Formula & Symmetry & Case & Functional & Volume [Å³ per atom] & measured \\
\hline
TaV5Rh2 & P-4m2 & -2% biaxial strain in the (001) plane & PET-OMAD-S (machine-learned potential) & 13.4 & - \\
monoclinic Co-Pt-Pd-Ni compound CoPtPdNi & No. 10 & - & DFT (r2SCAN) & 13.3 & - \\
orthorhombic Co$_2$LaSiN & No. 63 & - & MACE-MPA-0 (machine-learned potential) & 13.7 & - \\
Ba2SiO4 & P21/m & -1.2% biaxial strain in the (100) plane & DFT (PBEsol) & 17.3 & unstrained Ba2SiO4 (Pnma): volume 15.84 Å³/atom (diffraction) \\
monoclinic PtAuO$_2$ (platinum gold oxide) & No. 10 & - & SevenNet-0 (machine-learned potential) & 14.6 & - \\
LuAsO4 & I41/a & - & hybrid DFT (HSE06) & 11.3 & LuAsO4 (I41/amd): volume 12.53 Å³/atom (diffraction) \\
hexagonal aluminum monoselenide (AlSe) & No. 186 & - & rVV10 & 25.7 & - \\
C2N4O4Te3 & C2/c & - & HSE06+D3 & 18.9 & - \\